Computed values

crystal, symmetry, case, experiment, theory, remark, result
tetragonal ZrGeSi2Se8, "I-4, tetragonal", -, -, GGA-PBEsol, -, density of states within about 0.4 eV of the Fermi level 0.408 states/eV per atom
monoclinic WMoGe2Si2, "Cm, monoclinic", -, -, GGA-PBE, -, density of states within about 0.4 eV of the Fermi level 0.181 states/eV per atom
Sn2WMoSe8, Imm2, -1.2% uniaxial strain along [001], -, r2SCAN+rVV10, -, "density of states within about 0.4 eV of the Fermi level 0.196 states/eV per atom; energy relative to the unstrained cell 1.442 meV/atom; uniaxial stress, positive in tension -1.495 GPa"
cubic Nb2CN, "Fd-3m, cubic", -, -, r²SCAN, -, density of states within about 0.4 eV of the Fermi level 0.339 states/eV per atom
Ni2MnIn, Pm-3m, -, "Ni2MnIn (Fm-3m): ordered moment = 3.7 μB (for Mn, 15 K, XMCD)", GGA-PBE, -, density of states within about 0.4 eV of the Fermi level 0.712 states/eV per atom; spin polarisation near the Fermi level -17.85 %; largest spin moment on one atom 3.483 μB
AuCu5Sn4Bi2, Cm, -0.75% biaxial strain in the (001) plane, -, GGA-PBEsol, -, "density of states within about 0.4 eV of the Fermi level 0.372 states/eV per atom; mean in-plane stress, positive in tension -1.192 GPa"
hexagonal HfMo2N3, "P-6m2, hexagonal", -, -, GGA-PBEsol, -, density of states within about 0.4 eV of the Fermi level 0.407 states/eV per atom
tetragonal LaB4, "P4/mbm, tetragonal", -, -, GGA-PBE, -, density of states within about 0.4 eV of the Fermi level 0.130 states/eV per atom
Co2RuO4, Imma, -, -, GGA-PBE, -, density of states within about 0.4 eV of the Fermi level 0.551 states/eV per atom; spin polarisation near the Fermi level -13.38 %; largest spin moment on one atom 2.149 μB
trigonal Ga3N2Sb, "P3m1, trigonal", -, -, GGA-PBEsol, doubtful, density of states within about 0.4 eV of the Fermi level 0.208 states/eV per atom
orthorhombic TiNb4VN6, "Pmm2, orthorhombic", at 4 GPa, -, r²SCAN, -, density of states within about 0.4 eV of the Fermi level 0.500 states/eV per atom
Nb4VS8, P63/mmc, -, -, GGA-PBEsol, -, density of states within about 0.4 eV of the Fermi level 0.309 states/eV per atom; spin polarisation near the Fermi level 39.24 %; largest spin moment on one atom 1.397 μB
tetragonal TiCo4Al8, "I4/mmm, tetragonal", -, -, MS2, -, density of states within about 0.4 eV of the Fermi level 0.581 states/eV per atom
tetragonal Sr2TiRuO6, "P4/mbm, tetragonal", (001) plane strained biaxially by -1%, -, WC, -, density of states within about 0.4 eV of the Fermi level 0.303 states/eV per atom; spin polarisation near the Fermi level -6.77 %; largest spin moment on one atom 0.845 μB
cubic PdSe2, "Pa-3, cubic", -, -, r2SCAN+rVV10, -, density of states within about 0.4 eV of the Fermi level 0.541 states/eV per atom
hexagonal La5Sn3, "P6_3/mcm, hexagonal", (10-10) plane strained biaxially by +3%, -, GGA-PBEsol, -, "density of states within about 0.4 eV of the Fermi level 1.107 states/eV per atom; energy relative to the unstrained cell 13.99 meV/atom; mean in-plane stress, positive in tension 2.333 GPa"
TiMo2WTe8, Pmm2, -, -, rev-vdW-DF2, -, density of states within about 0.4 eV of the Fermi level 0.416 states/eV per atom
trigonal WSiC2, "P3m1, trigonal", uniaxial [11-20] strain of -1%, -, r²SCAN, -, density of states within about 0.4 eV of the Fermi level 0.312 states/eV per atom
monoclinic HfTaNbN3, "P2_1/m, monoclinic", uniaxial [100] strain of -1.6%, -, WC, -, density of states within about 0.4 eV of the Fermi level 0.302 states/eV per atom
rhombohedral Pt2Co3Si10, "R-3m, rhombohedral", -, -, GGA-PBE, -, density of states within about 0.4 eV of the Fermi level 0.236 states/eV per atom
tetragonal ScMn2AlC, "P4/mmm, tetragonal", FM, -, WC, -, density of states within about 0.4 eV of the Fermi level 0.731 states/eV per atom; spin polarisation near the Fermi level -12.99 %; largest spin moment on one atom 1.294 μB
V3CrO8, C2/m, -, -, GGA-PBE, -, density of states within about 0.4 eV of the Fermi level 0.453 states/eV per atom; spin polarisation near the Fermi level 81.07 %; largest spin moment on one atom 2.495 μB
monoclinic NbVWS8, "Cm, monoclinic", at 3 GPa, -, LDA, -, density of states within about 0.4 eV of the Fermi level 0.318 states/eV per atom
orthorhombic Ru2Ga, "Cmmm, orthorhombic", -, -, GGA-PBE, -, density of states within about 0.4 eV of the Fermi level 1.006 states/eV per atom
monoclinic ordered PtSe1.75Te0.25, "Cm, monoclinic", (001) plane strained biaxially by -2.4%, -, r2SCAN+D3(BJ), -, "density of states within about 0.4 eV of the Fermi level 0.260 states/eV per atom; energy relative to the unstrained cell 8.255 meV/atom; mean in-plane stress, positive in tension -2.590 GPa"
monoclinic Pt2Ni6GeSi7, "Pm, monoclinic", (001) plane strained biaxially by -1%, -, GGA-PBE, -, "density of states within about 0.4 eV of the Fermi level 0.317 states/eV per atom; energy relative to the unstrained cell 2.339 meV/atom; mean in-plane stress, positive in tension -2.768 GPa"
monoclinic TiIr3O8, "C2/m, monoclinic", "+3.6% [010] uniaxial strain, lateral dimensions fixed", -, GGA-PBEsol, -, "density of states within about 0.4 eV of the Fermi level 0.431 states/eV per atom; energy relative to the unstrained cell 21.17 meV/atom; uniaxial stress, positive in tension 17.88 GPa"
orthorhombic InSb, "Pmmn, orthorhombic", -, -, GGA-PBE, -, density of states within about 0.4 eV of the Fermi level 0.565 states/eV per atom
tetragonal W2SO9, "P4/mmm, tetragonal", -, -, GGA-PBE, "doubtful: the average over energy may be far from the value at the Fermi level itself, and can even change the other way", density of states within about 0.4 eV of the Fermi level 0.297 states/eV per atom
trigonal ZrMoS4, "P3m1, trigonal", -, -, GGA-PBE, -, density of states within about 0.4 eV of the Fermi level 0.367 states/eV per atom
Mo3ReS8, P-6m2, -2.4% biaxial strain in the (0001) plane, -, GFN1-xTB (tight binding), doubtful: it relaxed to a cell whose proportions differ from the given one's by over 8%, "density of states within about 0.4 eV of the Fermi level 0.232 states/eV per atom; energy relative to the unstrained cell 12.79 meV/atom; mean in-plane stress, positive in tension -4.913 GPa"
monoclinic HfNb3N4, "Cm, monoclinic", -, -, revPBE, -, density of states within about 0.4 eV of the Fermi level 0.318 states/eV per atom